Calculated properties

1. Zn2Mg3O5 (No. 12): PBE0@PBE computed widest band gap in the vicinity of the Fermi level 5.440 eV, computed highest occupied to lowest unoccupied eigenvalue gap 5.440 eV
2. Al4PAs2Sb (No. 160): PBE computed widest band gap in the vicinity of the Fermi level 0.488 eV, computed highest occupied to lowest unoccupied eigenvalue gap 0.488 eV
3. aluminum arsenide (AlAs), Te-for-As substitution (Te(As)), 1 in 16: LDA computed widest band gap in the vicinity of the Fermi level 1.258 eV, computed highest occupied to lowest unoccupied eigenvalue gap 0.000 eV [experiment: undoped AlAs (F-43m): band gap = 2.16 eV (298 K)]
4. platinum(II) sulfide (PtS) (No. 131), under -0.75% of biaxial strain in the (001) plane: RPBE computed widest band gap in the vicinity of the Fermi level 0.509 eV, computed highest occupied to lowest unoccupied eigenvalue gap 0.509 eV [experiment: unstrained PtS (P42/mmc): optical gap = 0.8 eV (300 K, direct)]
5. beta-silicon nitride, neutral N interstitial (N(i)), 28-atom cell: PBE+D3 computed widest band gap in the vicinity of the Fermi level 2.053 eV, computed highest occupied to lowest unoccupied eigenvalue gap 0.743 eV [experiment: undoped Si3N4 (amorphous): band gap = 5.0 eV (approximate value)]
6. cubic barium zirconate, Ga-for-Zr substitution (Ga(Zr)), 1 in 8: PBEsol computed widest band gap in the vicinity of the Fermi level 3.276 eV, computed highest occupied to lowest unoccupied eigenvalue gap 0.000 eV [experiment: undoped BaZrO3 (cubic perovskite, Pm-3m): band gap = 5.3 eV]
7. Ge3Si3N8 (No. 9): AM05 computed widest band gap in the vicinity of the Fermi level 3.155 eV, computed highest occupied to lowest unoccupied eigenvalue gap 3.155 eV
8. InGaS2 (P-6m2): HSE06@PBE computed widest band gap in the vicinity of the Fermi level 1.818 eV, computed highest occupied to lowest unoccupied eigenvalue gap 1.818 eV
9. BiTlF4 (No. 4), neutral F vacancy (V(F)) (site 2 of 4), 24-atom cell: AM05 computed widest band gap in the vicinity of the Fermi level 1.869 eV, computed highest occupied to lowest unoccupied eigenvalue gap 0.853 eV
10. HZO (HfZrO4) (No. 7), neutral Li at an interstitial site (Li(i)), 24-atom cell: PBEsol computed widest band gap in the vicinity of the Fermi level 3.673 eV, computed highest occupied to lowest unoccupied eigenvalue gap 0.000 eV
11. AlGaMgSe4 (No. 82), neutral Se-on-Mg antisite defect (Se(Mg)), 35-atom cell: HSE06@PBE computed widest band gap in the vicinity of the Fermi level 2.163 eV, computed highest occupied to lowest unoccupied eigenvalue gap 2.163 eV
12. VTaAl2O8 (No. 8): HSE06+D3(BJ)-ATM computed widest band gap in the vicinity of the Fermi level 3.726 eV, computed highest occupied to lowest unoccupied eigenvalue gap 3.726 eV
13. KRb3H2F2 (No. 139): HSEsol computed widest band gap in the vicinity of the Fermi level 4.389 eV, computed highest occupied to lowest unoccupied eigenvalue gap 4.389 eV
14. 4H-zinc sulfide, Ga-for-Zn substitution (Ga(Zn)) (site 2 of 2), under +1.6% of biaxial strain in the (0001) plane, 1 in 16: PBEsol (remark: doubtful: the moment doesn't fit the electron count, so bands are partly filled on this k-mesh) computed widest band gap in the vicinity of the Fermi level 1.534 eV, computed highest occupied to lowest unoccupied eigenvalue gap 0.000 eV [experiment: undoped ZnS (4H, P63mc): band gap = 3.85 eV]
15. BaTe2O6 (No. 11): r2SCAN computed widest band gap in the vicinity of the Fermi level 2.515 eV, computed highest occupied to lowest unoccupied eigenvalue gap 2.515 eV
16. Os3Sn15O14 (Cm), N substituting for O (site 3 of 10), 1 in 14: PBE computed widest band gap in the vicinity of the Fermi level 1.533 eV, computed highest occupied to lowest unoccupied eigenvalue gap 0.000 eV
17. orthorhombic magnesium silicon nitride (No. 33), Li-for-Mg substitution (Li(Mg)), 1 in 8: PBE computed widest band gap in the vicinity of the Fermi level 3.983 eV, computed highest occupied to lowest unoccupied eigenvalue gap 0.000 eV [experiment: undoped MgSiN2 (Pna21): band gap = 5.6 eV (X-ray emission and absorption)]
18. thallium iodide (TlI) (No. 139), neutral Tl vacancy (V(Tl)), under +1% of biaxial strain in the (001) plane, 32-atom cell: r2SCAN computed widest band gap in the vicinity of the Fermi level 2.583 eV, computed highest occupied to lowest unoccupied eigenvalue gap 0.000 eV [experiment: undoped TlI (Cmcm): band gap = 2.8 eV]
19. A-type yttrium oxide (No. 164), Sc-for-Y substitution (Sc(Y)), 1 in 18: HSE06 computed widest band gap in the vicinity of the Fermi level 5.746 eV, computed highest occupied to lowest unoccupied eigenvalue gap 5.746 eV [experiment: undoped Y2O3 (Ia-3): band gap = 5.8 eV]
20. AlInO3 (R3c): r2SCAN computed widest band gap in the vicinity of the Fermi level 3.098 eV, computed highest occupied to lowest unoccupied eigenvalue gap 3.098 eV
21. O1-nickel dioxide, under -0.5% of biaxial strain in the (0001) plane: HSE06 computed widest band gap in the vicinity of the Fermi level 2.268 eV, computed highest occupied to lowest unoccupied eigenvalue gap 2.268 eV
22. bismuth oxyselenide (Bi2O2Se) (No. 139): PBEsol computed widest band gap in the vicinity of the Fermi level 0.331 eV, computed highest occupied to lowest unoccupied eigenvalue gap 0.331 eV
23. CrFeO3 (R-3), neutral Cr vacancy, 40-atom cell: PBEsol0 (remark: doubtful) computed widest band gap in the vicinity of the Fermi level 2.478 eV [experiment: undoped CrFeO3 (alloy, R-3c): band gap = 1.67 eV (diffuse reflectance at room temperature)]
24. IGZO (InGaZnO4) (No. 160), Cd-for-Ga substitution (Cd(Ga)), 1 in 4: r2SCANh computed widest band gap in the vicinity of the Fermi level 1.853 eV, computed highest occupied to lowest unoccupied eigenvalue gap 0.000 eV, net spin magnetic moment per cell 1 μ_B, highest spin magnetic moment among all atomic sites 0.304 μ_B [experiment: undoped InGaZnO4 (R-3m): band gap = 3.27 eV (powder, optical gap)]
25. CaO (I4/mmm), under +3% of biaxial strain in the (001) plane: HSE06 computed widest band gap in the vicinity of the Fermi level 5.159 eV, computed highest occupied to lowest unoccupied eigenvalue gap 5.159 eV [experiment: unstrained CaO (Fm-3m): band gap = 7.0 eV]
26. AlInZnO4 (No. 74): HSE06 computed widest band gap in the vicinity of the Fermi level 3.887 eV, computed highest occupied to lowest unoccupied eigenvalue gap 3.887 eV
27. ZnCaO2 (No. 156), Cu-for-Ca substitution (Cu(Ca)) (site 1 of 3), 1 in 12: HSE06 computed widest band gap in the vicinity of the Fermi level 1.374 eV, computed highest occupied to lowest unoccupied eigenvalue gap 0.000 eV, net spin magnetic moment per cell 1 μ_B, highest spin magnetic moment among all atomic sites 0.623 μ_B
28. In3GaO6 (No. 146), neutral F at an interstitial site (F(i)), 40-atom cell: r2SCANh computed widest band gap in the vicinity of the Fermi level 2.307 eV, computed highest occupied to lowest unoccupied eigenvalue gap 0.000 eV, net spin magnetic moment per cell 1 μ_B, highest spin magnetic moment among all atomic sites 0.137 μ_B
29. SnSi4C5 (No. 82), neutral C-on-Si antisite defect (C(Si)), 30-atom cell: HSE06 computed widest band gap in the vicinity of the Fermi level 2.443 eV, computed highest occupied to lowest unoccupied eigenvalue gap 2.443 eV
30. SnMg2SiN4 (No. 82): HSE06+D3(BJ) computed widest band gap in the vicinity of the Fermi level 3.432 eV, computed highest occupied to lowest unoccupied eigenvalue gap 3.432 eV
31. GeSi7 (No. 156): HSE06@PBE computed widest band gap in the vicinity of the Fermi level 1.039 eV, computed highest occupied to lowest unoccupied eigenvalue gap 1.039 eV
32. Cd3ZnS2Se2 (P1), neutral Zn vacancy, 32-atom cell: HSE06 computed widest band gap in the vicinity of the Fermi level 1.623 eV, computed highest occupied to lowest unoccupied eigenvalue gap 0.000 eV, highest spin magnetic moment among all atomic sites 0.302 μ_B